compound	symmetry	case	measured	functional	remark	result
Zn(HSO₄)₂	P2₁/c	conduction-band electrons	-	HSE06 + SOC	-	thermopower at 900 K for a doping level of 1e+18 cm⁻³ -558 μV/K; thermopower at 900 K for a doping level of 1e+19 cm⁻³ -361 μV/K; thermopower at 900 K for a doping level of 1e+20 cm⁻³ -176 μV/K
CaCu3Rh4O12	Im-3	-	-	DFT-r2SCAN	-	shortest Cu–O distance 1.87 Å; shortest Rh–O distance 2.00 Å; shortest Ca–O distance 2.61 Å
C₆H₁₂O₁₄P₂Zn	P1̄	p-type transport	-	r2SCAN + SOC	The holes are so heavy that they may hop rather than move in bands, which the calculation assumes	thermopower at 900 K for a doping level of 1e+18 cm⁻³ 796 μV/K; thermopower at 900 K for a doping level of 1e+19 cm⁻³ 598 μV/K; thermopower at 900 K for a doping level of 1e+20 cm⁻³ 399 μV/K; thermopower at 900 K for a doping level of 1e+21 cm⁻³ 196 μV/K
ThTi₂O₆	C2/c	-	ThTi2O6 (C2/m): formation enthalpy -3097 kJ/mol, or -3.566 eV/atom (298 K, oxide melt drop solution calorimetry)	DFT-r2SCAN	-	formation energy -3.61 eV/atom